r2SCAN+rVV10 run on InSiHS in P21/m finished: volume = 21.5 Å³/atom
HSE06 hybrid DFT run on LiSrSb in P63/mmc finished: volume = 28.0 Å³/atom; vs experiment: LiSrSb (Pnma): volume 27.29 Å³/atom (diffraction)
r2SCAN meta-GGA run on NaP in P212121 finished: volume = 21.2 Å³/atom; vs experiment: volume 21.60 Å³/atom (diffraction)
r2SCAN meta-GGA run on LuRb2CsF6 in P21/c, monoclinic finished: volume = 20.8 Å³/atom
r2SCAN+rVV10 run on BeLiF3 in Ama2, orthorhombic finished: volume = 13.1 Å³/atom
r2SCAN meta-GGA run on B2SO6 in I-42d, tetragonal finished: volume = 9.8 Å³/atom
r2SCAN meta-GGA run on Y2PaCH4 in R3m, rhombohedral finished: volume = 12.9 Å³/atom
r2SCAN+rVV10 run on Zn2Li in P63/mmc, hexagonal finished: volume = 14.0 Å³/atom
HSE06+D3 run on In3AsSe2S in R3m, rhombohedral finished: volume = 25.7 Å³/atom
r2SCAN meta-GGA run on D022 Al3Zr finished: volume = 17.5 Å³/atom
r2SCAN meta-GGA run on BeRaO2 in Cmce, orthorhombic finished: volume = 14.0 Å³/atom
r2SCAN meta-GGA run on NiP8 in C2/m, monoclinic finished: volume = 18.0 Å³/atom
r2SCAN meta-GGA run on GaTl3Ba2 in P3m1, trigonal finished: volume = 32.8 Å³/atom
r2SCAN meta-GGA run on NiBa2Si in Pmmn, orthorhombic finished: volume = 29.7 Å³/atom
r2SCAN+rVV10 run on PtBa2H4 in P-6m2, hexagonal finished: volume = 19.5 Å³/atom
GGA-PBEsol run on TaTiH3 in Pmm2, orthorhombic finished: volume = 8.3 Å³/atom
r2SCAN meta-GGA run on Mn2AuH in I-4m2 finished: volume = 12.6 Å³/atom
r2SCAN meta-GGA run on Ba2CN2F2 in Fmm2, orthorhombic finished: volume = 19.1 Å³/atom
r2SCAN meta-GGA run on Pd5BaP3 in Cmcm, orthorhombic finished: volume = 17.5 Å³/atom
HSE06 hybrid DFT run on ZnLiBO3 in C2/c, monoclinic finished: volume = 10.1 Å³/atom
r2SCAN+rVV10 run on ZnMgSi2O6 orthopyroxene finished: volume = 10.6 Å³/atom
r2SCAN meta-GGA run on BiIr2Y5 in I4/mcm, tetragonal finished: volume = 26.0 Å³/atom
r2SCAN+rVV10 run on GaLiH4 in I-4, tetragonal finished: volume = 13.3 Å³/atom
r2SCAN meta-GGA run on Ti2CN in Fd-3m, cubic finished: volume = 9.8 Å³/atom
r2SCAN meta-GGA run on BeOsGe in Fdd2, orthorhombic finished: volume = 12.2 Å³/atom
r2SCAN meta-GGA run on WHfB2 in Amm2, orthorhombic finished: volume = 11.4 Å³/atom
r2SCAN meta-GGA run on Mg6SbPN2 in Imm2 finished: volume = 15.4 Å³/atom
r2SCAN+rVV10 run on Th2BiAsN2 in Amm2, orthorhombic finished: volume = 22.6 Å³/atom
r2SCAN+rVV10 run on ZnGe2Se3 in P3m1, trigonal finished: volume = 23.4 Å³/atom
r2SCAN meta-GGA run on Sn4RuLi in I4/mcm, tetragonal finished: volume = 20.7 Å³/atom; vs experiment: volume 20.43 Å³/atom (diffraction)
r2SCAN meta-GGA run on AuMgGe in Imm2, orthorhombic, treated as non-magnetic finished: volume = 18.4 Å³/atom
r2SCAN+rVV10 run on LiF2 in C2/m, monoclinic finished: volume = 10.8 Å³/atom